First-principles data

CeIBrF [R3m, no. 160]
functional: DFT-HSE06
theoretical smallest direct gap: 3.96 eV

Rb2NaBiF6 [Fm-3m]
functional: DFT-HSE06
theoretical smallest direct gap: 6.49 eV
theoretical band gap with SOC: 5.35 eV
theoretical minimum direct band gap with spin-orbit coupling: 5.58 eV

Cs$_3$IrH$_6$ [Fm$\bar{3}$m, no. 225]
functional: DFT-r2SCAN
theoretical smallest direct gap: 3.21 eV
theoretical band gap with SOC: 2.85 eV

RbCrGeS$_3$ [P2$_1$/m, no. 11]
functional: DFT-r2SCAN
theoretical smallest direct gap: 1.08 eV

NaLaCu$_2$F$_8$ [I422, no. 97]
functional: DFT-r2SCAN
theoretical smallest direct gap: 2.47 eV

C$_{17}$H$_{19}$NO$_3$ [P2$_1$, no. 4]
functional: DFT-HSE06
theoretical smallest direct gap: 3.13 eV
theoretical band gap with SOC: 3.11 eV

Na4CaP6O18 [C2/c]
functional: DFT-HSE06
theoretical smallest direct gap: 7.36 eV
theoretical band gap with SOC: 7.36 eV

C$_{10}$H$_4$N$_4$S$_4$ [P2$_1$/c, no. 14]
functional: DFT-HSE06
theoretical smallest direct gap: 2.21 eV
theoretical band gap with SOC: 2.21 eV
lab value: optical gap 2.61 eV (powder, diffuse reflectance)

Li$_2$HfTiPt$_2$Ga$_2$ [P$\bar{4}$m2, no. 115]
functional: DFT-r2SCAN
theoretical smallest direct gap: 1.65 eV
theoretical band gap with SOC: 1.35 eV

YRhNpO$_6$ [P$\bar{3}$1c, no. 163]
functional: DFT-HSE06
theoretical smallest direct gap: 2.89 eV

Sr$_8$RuIr$_3$O$_{16}$ [I$\bar{4}$, no. 82]
functional: DFT-HSE06
theoretical smallest direct gap: 1.21 eV

moissanite-6H (carborundum)
functional: GW (G0W0 from r2SCAN)
theoretical smallest direct gap: 4.46 eV
quasi-particle pole strength at the valence band top: 0.80
spectral weight of the quasiparticle peak at the CBM: 0.83
lab value: SiC (cubic, F-43m): smallest direct gap 6.0 eV (300 K)

BaYAuS$_3$ [Cmcm, no. 63]
functional: DFT-HSE06
theoretical smallest direct gap: 2.65 eV
theoretical band gap with SOC: 2.46 eV
theoretical minimum direct band gap with spin-orbit coupling: 2.61 eV

Rb$_2$Sc$_2$PaS$_6$ [C2/m, no. 12]
functional: DFT-HSE06
theoretical smallest direct gap: 1.66 eV

NaTlBe$_2$F$_6$ [C2/c, no. 15]
functional: DFT-HSE06
theoretical smallest direct gap: 6.79 eV
theoretical band gap with SOC: 6.26 eV
theoretical minimum direct band gap with spin-orbit coupling: 6.51 eV

C7H13ClN2O [P-1]
functional: r2SCAN+rVV10
theoretical smallest direct gap: 3.41 eV